{"formula": "GaScAl2O6", "sg": "#51", "case": "Pmma order with 33% unlike pairs", "xc": "r²SCAN", "volume per atom [Å³/atom]": 9.4}
{"formula": "beta′-MoO3", "sg": "P21/c", "expt.": "volume 13.18 Å³/atom (diffraction)", "xc": "LDA", "volume per atom [Å³/atom]": 12.3}
{"formula": "Hf2TiC2N", "sg": "#107", "xc": "PBE", "volume per atom [Å³/atom]": 11.6}
{"formula": "Mg2BePAs", "sg": "#156", "xc": "PET-OMAD-S (machine-learned potential)", "volume per atom [Å³/atom]": 17.6}
{"formula": "wurtzite MgO", "expt.": "MgO (Fm-3m): volume 9.35 Å³/atom (300 K, diffraction)", "xc": "r²SCAN", "volume per atom [Å³/atom]": 11.8}
{"formula": "Cu2AuSn", "sg": "F-43m", "xc": "SCAN", "volume per atom [Å³/atom]": 15.7}
{"formula": "HCl", "sg": "#107", "case": "at 4 GPa", "expt.": "HCl (Cmc21) at ambient pressure: volume 19.77 Å³/atom (diffraction)", "xc": "LDA", "volume per atom [Å³/atom]": 13.3}
{"formula": "PbSnBi2", "sg": "#160", "xc": "PET-MAD-S 1.6 (machine-learned potential)", "volume per atom [Å³/atom]": 43.2}
{"formula": "BaCaTi2O6", "sg": "#225", "xc": "SevenNet-0 (machine-learned potential)", "volume per atom [Å³/atom]": 12.5}
{"formula": "V2OsB2", "sg": "#128", "xc": "PBE", "volume per atom [Å³/atom]": 10.2}
{"formula": "Hg4SnGeSe8", "sg": "#5", "case": "+1.2% uniaxial strain along [010]", "xc": "PET-OMAD-S (machine-learned potential)", "volume per atom [Å³/atom]": 27.0}
{"formula": "antifluorite Rb2Se", "sg": "#225", "expt.": "volume 42.97 Å³/atom (diffraction)", "xc": "SCAN", "volume per atom [Å³/atom]": 43.1}